DFT results

* Pb3O4 (No. 55), biaxial ε_∥ = +0.75%, (100) plane: DFT-PBEsol (remark: without LO-TO splitting) highest zone-center phonon frequency 489 cm-1; vs expt.: unstrained Pb3O4 (minium, P42/mbc): highest zone-centre phonon 548 cm⁻¹ (powder, 295 K, micro-Raman)
* TaNb3Ni2 (Fmm2): SevenNet-l3i5 (machine-learned potential) formation energy -0.21 eV/atom
* Pb2SnSe2Te (P3m1): MACE-MPA-0 (machine-learned potential) (remark: without LO-TO splitting) highest zone-center phonon frequency 159 cm-1
* Sr2Fe2OS2Cl2 (No. 139), +2% strain applied along the [001] axis: DFT-PBEsol volume 18.7 Å³/atom
* Ba3OS2 (No. 164): DFT-HSE06 formation energy -2.32 eV/atom
* KAsF4 (No. 5), +1.5% biaxial strain parallel to (001), zero out-of-plane strain: DFT-r2SCAN mean distance to the nearest neighbour 1.984 Å, longest distance from As to its first shell of neighbours 1.930 Å
* LaY3O (No. 123): DFT-r2SCAN density of states within about 0.4 eV of the Fermi level 1.103 states/eV per atom, highest zone-centre vibration of the computed cell 284.4 cm⁻¹
* Zr6WPt (No. 139), 1.5 GPa: DFT-PBEsol (remark: without LO-TO splitting) highest zone-center phonon frequency 204 cm-1
* MoRhP (P-62m): DFT-PBEsol lowest optical phonon at the zone centre (negative if imaginary) 121.6 cm⁻¹, resistivity from phonons at 300 K (in the basal plane) 72.87 μΩ cm, resistivity from phonons at 300 K (along c) 75.96 μΩ cm, electron-phonon coupling constant λ 0.331, electrons' mean free path at 300 K 4.183 nm
* TaNb7 (No. 123), at the lattice parameters of TaW7: DFT-HSE06 (remark: without LO-TO splitting) highest zone-center phonon frequency 257 cm-1
* In2Ga2AsSb3 (Pmm2): SG4 formation energy -0.05 eV/atom
* W3MoSi8 (No. 123): PET-OMAD-S (machine-learned potential) shear modulus (Hill average) 166.1 GPa, Young's modulus (Hill average) 394.8 GPa, elastic constant C11 386.6 GPa, elastic constant C12 117.8 GPa, elastic constant C13 98.04 GPa, elastic constant C33 507.1 GPa